Compound & Space group & Case & Theory & Remark & Result & experiment \\
\hline
ordered CdGeAs1.5P0.5 & C2 & - & revPBE0 & - & calculated smallest valence-to-conduction band gap at the same k-point 1.405 eV & - \\
LuCuO2 & R-3m & -2.4% uniaxial strain along [1-100] & HSE12s & - & calculated smallest valence-to-conduction band gap at the same k-point 4.336 eV & - \\
ordered Hf0.75Zr0.25S0.75Se1.25 & Cm & - & HSE06+D3(BJ) & - & calculated smallest valence-to-conduction band gap at the same k-point 1.268 eV & - \\
ordered In0.25Al0.75P0.75Sb0.25 & Pmm2 & on the lattice of InAl3P3As & rev-vdW-DF2 & - & calculated smallest valence-to-conduction band gap at the same k-point 0.946 eV & - \\
LuTaSe4 & P2/c & - & HSE06 & - & calculated smallest valence-to-conduction band gap at the same k-point 1.238 eV; median of the energy distribution of optical transitions 3.987 eV & - \\
cubic PbTiO3 & Pm-3m & - & GW (G0W0 from r2SCAN) & - & calculated smallest valence-to-conduction band gap at the same k-point 3.179 eV; median of the energy distribution of optical transitions 7.111 eV & - \\
SrNiS2O & Cmcm & - & HISS+SOC & doubtful: it relaxed to a cell whose proportions differ from the given one's by over 8% & calculated smallest valence-to-conduction band gap at the same k-point 1.908 eV & - \\
cubic WO3 & - & - & PBEsol & - & calculated smallest valence-to-conduction band gap at the same k-point 1.657 eV & WO3 (P21/c): smallest direct gap = 3.5 eV (direct optical gap, photoelectrochemical) \\
As2S2Se & R-3m & +0.75% biaxial strain in the (0001) plane & HSE06+D3 & - & calculated smallest valence-to-conduction band gap at the same k-point 1.411 eV; hole effective mass (harmonic mean over directions) 0.567 m0; strain-induced change in total energy 1.079 meV/atom; half-trace of the in-plane stress tensor (compression negative) 1.091 GPa & - \\
BP & P63/mmc & +1.5% biaxial strain in the (0001) plane & B1WC & - & calculated smallest valence-to-conduction band gap at the same k-point 1.516 eV & BP (F-43m): smallest direct gap = 4.25 eV (film, photo- and electroreflectance) \\
NaBa2O6At & Fm-3m & -3.6% uniaxial strain along [001] & r2SCAN & - & calculated smallest valence-to-conduction band gap at the same k-point 1.633 eV & - \\
KTlO & C2/m & +0.8% uniaxial strain along [100] & GW (G0W0 from HSE06) & - & calculated smallest valence-to-conduction band gap at the same k-point 2.973 eV & - \\
K2SBr3Cl3 & Fmm2 & - & LDA & - & calculated smallest valence-to-conduction band gap at the same k-point 1.687 eV & - \\
C6H10Cl4N4Sn & P-1 & at 2 GPa & HSE06+D3 & - & calculated smallest valence-to-conduction band gap at the same k-point 2.397 eV & - \\
ordered BeSnP1.5Sb0.5 & C2 & - & GW (G0W0 from HSE06) & - & calculated smallest valence-to-conduction band gap at the same k-point 1.294 eV & - \\
Cs3PoF & Pm-3m & - & PBEsol & - & calculated smallest valence-to-conduction band gap at the same k-point 1.748 eV & - \\
CsPdC2N2Br & I4/mmm & at 4 GPa & HSE06 & - & calculated smallest valence-to-conduction band gap at the same k-point 2.294 eV & - \\
Cs4Ag2PBi & Amm2 & - & DD-RSH-CAM & - & calculated smallest valence-to-conduction band gap at the same k-point 1.667 eV; median of the energy distribution of optical transitions 3.810 eV & - \\
KH2PO3Se & Cm & - & PBE0@PBE & - & calculated smallest valence-to-conduction band gap at the same k-point 5.990 eV & - \\
Li3AgSc4Se8 & P-3m1 & - & HSE12s & - & calculated smallest valence-to-conduction band gap at the same k-point 1.661 eV & - \\
Ba3Be3As2PH3 & R3 & +2.4% biaxial strain in the (10-10) plane & r2SCAN & - & calculated smallest valence-to-conduction band gap at the same k-point 2.245 eV & - \\
SrPbGe2O6 & Fm-3m & - & SCAN0 & - & calculated smallest valence-to-conduction band gap at the same k-point 2.988 eV & - \\
CaZn2O3 & Immm & - & HSE06 & - & calculated smallest valence-to-conduction band gap at the same k-point 3.608 eV; hole effective mass (harmonic mean over directions) 1.085 m0; modulus of rigidity (Hill average) 55.37 GPa; Young's modulus E in the Hill approximation 146.2 GPa; Poisson's ratio (Voigt–Reuss–Hill average) 0.320; longitudinal wave speed cL in a polycrystal 6.318 km/s & - \\
SrZrO3 & R3c & - & DD-RSH-CAM & - & calculated smallest valence-to-conduction band gap at the same k-point 6.659 eV & - \\
PbSO3 & P2_1/m & - & LAK & - & calculated smallest valence-to-conduction band gap at the same k-point 3.845 eV & - \\
BaMgAsH & P4/nmm & - & WC & - & calculated smallest valence-to-conduction band gap at the same k-point 1.466 eV & - \\
Cd3Al2P4 & C2/c & - & r2SCAN0 & - & calculated smallest valence-to-conduction band gap at the same k-point 2.641 eV & - \\
C8H24Ga2N2 & P21/c & - & HSE06+D3 & - & calculated smallest valence-to-conduction band gap at the same k-point 6.472 eV & - \\
Li2SnGeS4 & Cm & -1.5% biaxial strain in the (100) plane & HSE06 & - & calculated smallest valence-to-conduction band gap at the same k-point 2.916 eV; hole effective mass (harmonic mean over directions) 0.616 m0; strain-induced change in total energy 3.198 meV/atom; half-trace of the in-plane stress tensor (compression negative) -1.329 GPa & - \\
ordered In0.25Al0.75P & Amm2 & -1% biaxial strain in the (100) plane & GW (G0W0 from LDA) & - & calculated smallest valence-to-conduction band gap at the same k-point 2.224 eV & - \\
Ba3ZnP2O & P4/mmm & at 3 GPa & ωB97X & - & calculated smallest valence-to-conduction band gap at the same k-point 5.617 eV & - \\
Na2CN2 & C2/m & - & PBEsol & - & calculated smallest valence-to-conduction band gap at the same k-point 3.304 eV & - \\